formula  space group  case  theory  remark  result  expt.
Sc2AlGaN4  P2/m  2 + 2 superlattice  SevenNet-0 (machine-learned potential)  -  bulk modulus 229 GPa  -
As$_2$BrCa$_2$IMg$_2$  Pmm2  superlattice with 1/1 periodicity  PBEsol  -  electron effective mass 0.20 electron masses  -
CeCuSn  P6$_3$/mmc  -  SevenNet-0 (machine-learned potential)  -  volume 23 Å³ per atom  volume = 23.84 Å³/atom (diffraction)
FeMnNiPt  P4mm  -  PBEsol  -  volume 13 Å³ per atom  -
GeRh$_2$Si  Pmc2$_1$  superlattice with 1/1 periodicity  PBEsol  -  density of states within about 0.4 eV of the Fermi level 0.376 states/eV per atom  -
Sn4S2SeTe  Pm  -  PBEsol  -  formation energy -0.4 eV per atom  -
Pt$_2$STe  -  freestanding sheet  PBE+D3(BJ)  -  density of states within about 0.2 eV of the Fermi level 0.570 states/eV per atom  -
BiSbSe$_3$  -  freestanding sheet, bilayer, one layer rotated by 180°, Se directly above Se  PET-OMat-S+D3(BJ) (machine-learned potential)  -  binding energy of the two layers 0.184 J/m²  -
SSeW  -  freestanding sheet, bilayer, 180° twist, Se on top of S  PET-OMat-S+D3(BJ) (machine-learned potential)  -  binding energy of the two layers 0.401 J/m²  -
AgCuIn$_2$S$_2$Se$_2$  C2  superlattice with 1/1 periodicity  AM05  doubtful: the gap is so narrow that the bands may be crossed or inverted  calculated band gap 0.1 eV  -
YBiSc2O6  P-3m1  1 + 1 superlattice  MACE-MPA-0 (machine-learned potential)  -  bulk modulus 135 GPa  -
Pb$_2$SSe  P3m1  -  HSE06  -  calculated band gap 0.2 eV  PbS0.5Se0.5 (alloy, Fm-3m): band gap = 0.33 eV (300 K)